Computed values

crystal	space group	system	method	remark	result	measured
In5PAs4	Cm, No. 8	neutral In monovacancy (site 1 of 5), 30-atom cell	GGA-PBEsol	doubtful: the moment doesn't fit the electron count, so bands are partly filled on this k-mesh	net spin moment of the cell 0.770 μB; largest spin moment on one atom 0.067 μB	-
cubic antiperovskite Ca3SnO	-	-	GGA-PBE	-	volume 22.8 Å³ per atom	volume 22.59 Å³/atom (diffraction)
PdPtTe4	C2/m	-	SevenNet-l3i5 (machine-learned potential)	-	bulk modulus 46 GPa	-
Sc4MgZnS8	F-43m	neutral S vacancy (next to 1 Mg and 3 Sc), 28-atom cell	GGA-PBEsol	doubtful	net spin moment of the cell 0.111 μB; largest spin moment on one atom 0.008 μB	-
HfTi3Si4	Pm, No. 6	neutral native Si interstitial, 32-atom cell	GGA-PBEsol	-	density of states within about 0.4 eV of the Fermi level 0.433 states/eV per atom	-
(10-10)-oriented NiAs-type ScTe surface	-	3.5 Å film	GGA-PBEsol	-	mean distance to the nearest neighbour 2.881 Å; distance between the film's outermost nuclei 2.212 Å; shortest distance between two atoms 2.881 Å	-
Sc2InGaO6	P-3m1, No. 164	neutral O monovacancy (next to 3 Ga and 1 Sc), 30-atom cell	HSE	-	calculated widest gap near the Fermi level 2.398 eV; calculated gap between filled and empty levels 2.398 eV	-
open-framework Si (Si24)	Cmcm, No. 63	neutral lattice vacancy (site 2 of 3), 36-atom cell	HSE	doubtful: the moment doesn't fit the electron count, so bands are partly filled on this k-mesh	calculated gap between filled and empty levels 0.000 eV; net spin moment of the cell 1.5 μB; largest spin moment on one atom 0.182 μB	-